Calculated properties

[r²SCAN] Re3Se4Br in P21/c: V/N = 26.3 Å³/atom [experimental value: volume = 24.55 Å³/atom (diffraction)]
[r²SCAN] Au3Sr7 in P63mc, hexagonal: V/N = 38.5 Å³/atom [experimental value: volume = 38.00 Å³/atom (diffraction)]
[r²SCAN] BiC2SbSc4 in P-6m2, hexagonal: V/N = 18.4 Å³/atom
[r²SCAN] LaOs2Si2 in I4/mmm, tetragonal: V/N = 18.0 Å³/atom
[r²SCAN] trigonal F6GeRb2: V/N = 15.6 Å³/atom [experimental value: volume = 15.61 Å³/atom (diffraction)]
[r²SCAN+rVV10] GaZr2Te4 in C2/m: V/N = 30.6 Å³/atom
[r²SCAN] Pd4Sb4Ti2Zr in Pm, monoclinic: V/N = 20.0 Å³/atom
[r²SCAN] B4Fe4Mg in P42/n, tetragonal: V/N = 10.0 Å³/atom